* LiO4Os [C2/m, No. 12]: a learned potential, on a structure that the potential relaxed and DFT didn't equilibrium volume V0 from ML force field relaxation only (no DFT relaxation) 10.54 Å³ per atom, MLFF formation energy E_form of the MLFF-optimised structure without DFT re-optimisation -1.219 eV atom⁻¹, ΔE_MLIP vs. competing phases (MLIP-relaxed, not DFT-relaxed) 53 meV atom⁻¹
* O2V [Pmma, No. 51]: a learned potential, on a structure that the potential relaxed and DFT didn't equilibrium volume V0 from ML force field relaxation only (no DFT relaxation) 24.29 Å³ per atom, MLFF formation energy E_form of the MLFF-optimised structure without DFT re-optimisation -2.334 eV atom⁻¹, ΔE_MLIP vs. competing phases (MLIP-relaxed, not DFT-relaxed) 152 meV atom⁻¹; vs experiment: O2V (P21/c): volume 9.79 Å³/atom (diffraction), formation enthalpy -172 kcal/mol (298 K)
* Li4O4Si [I-4, No. 82]: a learned potential, on a structure that the potential relaxed and DFT didn't equilibrium volume V0 from ML force field relaxation only (no DFT relaxation) 10.50 Å³ per atom, MLFF formation energy E_form of the MLFF-optimised structure without DFT re-optimisation -2.535 eV atom⁻¹, ΔE_MLIP vs. competing phases (MLIP-relaxed, not DFT-relaxed) 147 meV atom⁻¹; vs experiment: Li4O4Si (P21/m): formation enthalpy -552.5 kcal/mol (298 K)
* Cs14Cu11O13 [C2]: a learned potential, on a structure that the potential relaxed and DFT didn't equilibrium volume V0 from ML force field relaxation only (no DFT relaxation) 26.59 Å³ per atom, MLFF formation energy E_form of the MLFF-optimised structure without DFT re-optimisation -1.109 eV atom⁻¹, ΔE_MLIP vs. competing phases (MLIP-relaxed, not DFT-relaxed) 44 meV atom⁻¹
* Li4SiO5 [P21/m]: a learned potential, on a structure that the potential relaxed and DFT didn't equilibrium volume V0 from ML force field relaxation only (no DFT relaxation) 9.24 Å³ per atom, MLFF formation energy E_form of the MLFF-optimised structure without DFT re-optimisation -2.322 eV atom⁻¹, ΔE_MLIP vs. competing phases (MLIP-relaxed, not DFT-relaxed) 97 meV atom⁻¹
* La2O4Zn [P2_1, No. 4]: a learned potential, on a structure that the potential relaxed and DFT didn't equilibrium volume V0 from ML force field relaxation only (no DFT relaxation) 15.55 Å³ per atom, MLFF formation energy E_form of the MLFF-optimised structure without DFT re-optimisation -3.013 eV atom⁻¹, ΔE_MLIP vs. competing phases (MLIP-relaxed, not DFT-relaxed) 180 meV atom⁻¹
* GaH6LiSr [F-43m, No. 216]: a learned potential, on a structure that the potential relaxed and DFT didn't equilibrium volume V0 from ML force field relaxation only (no DFT relaxation) 10.87 Å³ per atom, MLFF formation energy E_form of the MLFF-optimised structure without DFT re-optimisation -0.232 eV atom⁻¹, ΔE_MLIP vs. competing phases (MLIP-relaxed, not DFT-relaxed) 120 meV atom⁻¹
* C2Mo2V [Pbcn, No. 60]: a learned potential, on a structure that the potential relaxed and DFT didn't equilibrium volume V0 from ML force field relaxation only (no DFT relaxation) 10.99 Å³ per atom, MLFF formation energy E_form of the MLFF-optimised structure without DFT re-optimisation -0.277 eV atom⁻¹, ΔE_MLIP vs. competing phases (MLIP-relaxed, not DFT-relaxed) 29 meV atom⁻¹
* Li2CrN2 [P-3m1]: a learned potential, on a structure that the potential relaxed and DFT didn't equilibrium volume V0 from ML force field relaxation only (no DFT relaxation) 8.21 Å³ per atom, MLFF formation energy E_form of the MLFF-optimised structure without DFT re-optimisation -0.488 eV atom⁻¹, ΔE_MLIP vs. competing phases (MLIP-relaxed, not DFT-relaxed) 158 meV atom⁻¹
* AsS2F6 [C2/m]: a learned potential, on a structure that the potential relaxed and DFT didn't equilibrium volume V0 from ML force field relaxation only (no DFT relaxation) 15.61 Å³ per atom, MLFF formation energy E_form of the MLFF-optimised structure without DFT re-optimisation -1.747 eV atom⁻¹, ΔE_MLIP vs. competing phases (MLIP-relaxed, not DFT-relaxed) 15 meV atom⁻¹
* BaO4Y2 [P2/m, No. 10]: a learned potential, on a structure that the potential relaxed and DFT didn't equilibrium volume V0 from ML force field relaxation only (no DFT relaxation) 18.05 Å³ per atom, MLFF formation energy E_form of the MLFF-optimised structure without DFT re-optimisation -3.550 eV atom⁻¹, ΔE_MLIP vs. competing phases (MLIP-relaxed, not DFT-relaxed) 159 meV atom⁻¹
* CeY2O5 [Cm]: a learned potential, on a structure that the potential relaxed and DFT didn't equilibrium volume V0 from ML force field relaxation only (no DFT relaxation) 14.35 Å³ per atom, MLFF formation energy E_form of the MLFF-optimised structure without DFT re-optimisation -3.838 eV atom⁻¹, ΔE_MLIP vs. competing phases (MLIP-relaxed, not DFT-relaxed) 88 meV atom⁻¹
* PtSnY2 [P2_1/m, No. 11]: a learned potential, on a structure that the potential relaxed and DFT didn't equilibrium volume V0 from ML force field relaxation only (no DFT relaxation) 24.32 Å³ per atom, MLFF formation energy E_form of the MLFF-optimised structure without DFT re-optimisation -1.089 eV atom⁻¹, ΔE_MLIP vs. competing phases (MLIP-relaxed, not DFT-relaxed) 6 meV atom⁻¹
* O5Sr3Ti [C2, No. 5]: a learned potential, on a structure that the potential relaxed and DFT didn't equilibrium volume V0 from ML force field relaxation only (no DFT relaxation) 14.35 Å³ per atom, MLFF formation energy E_form of the MLFF-optimised structure without DFT re-optimisation -3.293 eV atom⁻¹, ΔE_MLIP vs. competing phases (MLIP-relaxed, not DFT-relaxed) 25 meV atom⁻¹
* BiLiSe2 [Pnnm, No. 58]: a learned potential, on a structure that the potential relaxed and DFT didn't equilibrium volume V0 from ML force field relaxation only (no DFT relaxation) 24.09 Å³ per atom, MLFF formation energy E_form of the MLFF-optimised structure without DFT re-optimisation -0.696 eV atom⁻¹, ΔE_MLIP vs. competing phases (MLIP-relaxed, not DFT-relaxed) 52 meV atom⁻¹
* Bi2TcO5 [C2/c]: a learned potential, on a structure that the potential relaxed and DFT didn't equilibrium volume V0 from ML force field relaxation only (no DFT relaxation) 13.30 Å³ per atom, MLFF formation energy E_form of the MLFF-optimised structure without DFT re-optimisation -1.302 eV atom⁻¹, ΔE_MLIP vs. competing phases (MLIP-relaxed, not DFT-relaxed) 16 meV atom⁻¹
* Li2Mn2O5 [P-1, No. 2]: a learned potential, on a structure that the potential relaxed and DFT didn't equilibrium volume V0 from ML force field relaxation only (no DFT relaxation) 9.01 Å³ per atom, MLFF formation energy E_form of the MLFF-optimised structure without DFT re-optimisation -2.055 eV atom⁻¹, ΔE_MLIP vs. competing phases (MLIP-relaxed, not DFT-relaxed) 55 meV atom⁻¹
* Mn6O9Y2 [C2/m, No. 12]: a learned potential, on a structure that the potential relaxed and DFT didn't equilibrium volume V0 from ML force field relaxation only (no DFT relaxation) 12.13 Å³ per atom, MLFF formation energy E_form of the MLFF-optimised structure without DFT re-optimisation -2.553 eV atom⁻¹, ΔE_MLIP vs. competing phases (MLIP-relaxed, not DFT-relaxed) 60 meV atom⁻¹
* H5NdO4 [Pnma, No. 62]: a learned potential, on a structure that the potential relaxed and DFT didn't equilibrium volume V0 from ML force field relaxation only (no DFT relaxation) 8.98 Å³ per atom, MLFF formation energy E_form of the MLFF-optimised structure without DFT re-optimisation -1.780 eV atom⁻¹, ΔE_MLIP vs. competing phases (MLIP-relaxed, not DFT-relaxed) 48 meV atom⁻¹
* AgCuGeLi [F-43m, No. 216]: a learned potential, on a structure that the potential relaxed and DFT didn't equilibrium volume V0 from ML force field relaxation only (no DFT relaxation) 14.13 Å³ per atom, MLFF formation energy E_form of the MLFF-optimised structure without DFT re-optimisation -0.127 eV atom⁻¹, ΔE_MLIP vs. competing phases (MLIP-relaxed, not DFT-relaxed) 52 meV atom⁻¹
* AlCuF6 [P4_2nm, No. 102]: a learned potential, on a structure that the potential relaxed and DFT didn't equilibrium volume V0 from ML force field relaxation only (no DFT relaxation) 10.48 Å³ per atom, MLFF formation energy E_form of the MLFF-optimised structure without DFT re-optimisation -2.589 eV atom⁻¹, ΔE_MLIP vs. competing phases (MLIP-relaxed, not DFT-relaxed) 58 meV atom⁻¹
* BeMnW [P-62m, No. 189]: a learned potential, on a structure that the potential relaxed and DFT didn't equilibrium volume V0 from ML force field relaxation only (no DFT relaxation) 11.19 Å³ per atom, MLFF formation energy E_form of the MLFF-optimised structure without DFT re-optimisation -0.082 eV atom⁻¹, ΔE_MLIP vs. competing phases (MLIP-relaxed, not DFT-relaxed) 53 meV atom⁻¹
* Cu3MgS4 [R3m, No. 160]: a learned potential, on a structure that the potential relaxed and DFT didn't equilibrium volume V0 from ML force field relaxation only (no DFT relaxation) 17.00 Å³ per atom, MLFF formation energy E_form of the MLFF-optimised structure without DFT re-optimisation -0.546 eV atom⁻¹, ΔE_MLIP vs. competing phases (MLIP-relaxed, not DFT-relaxed) 79 meV atom⁻¹
* Ge5Pt2Y3 [Imm2, No. 44]: a learned potential, on a structure that the potential relaxed and DFT didn't equilibrium volume V0 from ML force field relaxation only (no DFT relaxation) 20.11 Å³ per atom, MLFF formation energy E_form of the MLFF-optimised structure without DFT re-optimisation -0.852 eV atom⁻¹, ΔE_MLIP vs. competing phases (MLIP-relaxed, not DFT-relaxed) 87 meV atom⁻¹